Calculated properties

Task: estimate the HSE06@PBE result for K3MoBr6 (Fm-3m) (cell parameters taken from K3MoCl6).
Answer: largest atomic spin magnetic moment 2.257 μB

Q: What does DFT (PBE) give for MgZn2O3 (P6_3mc)?
A: The theoretical energy band gap is 1.32 eV.
As measured, MgZn2O3 (alloy, P63mc) has a band gap of 3.99 eV (film, optical transmission).

Q: What does DFT (PBEsol) give for Fe2PtPd (I4/mmm)?
A: The average volume per atom is 13.3 Å^3/atom.

Q: What does DFT (LDA) give for WMoSb2Cl2 (P-6m2)?
A: The density of electronic states g(E) within roughly 0.2 eV on either side of the Fermi level is 0.899 states/eV per atom.

Q: What does DFT (LDA) give for a sheet of SnCdSSe (-1.6% biaxial strain in its plane) (remark: doubtful)?
A: The ionization potential is 4.34 eV.

Task: estimate the SevenNet-l3i5+D3(BJ) (machine-learned potential) result for BaSrHf2O6 (Amm2) (remark: doubtful).
Answer: shear modulus (VRH average) 99.88 GPa, Hill Young's modulus E_H 249.5 GPa, C11 337.6 GPa, C12 81.02 GPa, C13 79.04 GPa and C33 338.1 GPa

Task: estimate the DFT (PBEsol) result for HfZrN2 (P4/mmm) (+1% biaxial strain in the (001) plane).
Answer: density of electronic states g(E) within roughly 0.2 eV on either side of the Fermi level 0.305 states/eV per atom, mean magnitude of the group velocity on the Fermi surface 10.35 10⁵ m/s, E(ε) − E(0) 4.976 meV/atom and mean in-plane stress σ_∥ (positive = tensile) 6.567 GPa

Task: estimate the SevenNet-l3i5 (machine-learned potential) result for a two-dimensional (2D) nanosheet of WTe2 (tungsten telluride).
Answer: in-plane ⟨Y_2D⟩ 42.14 N/m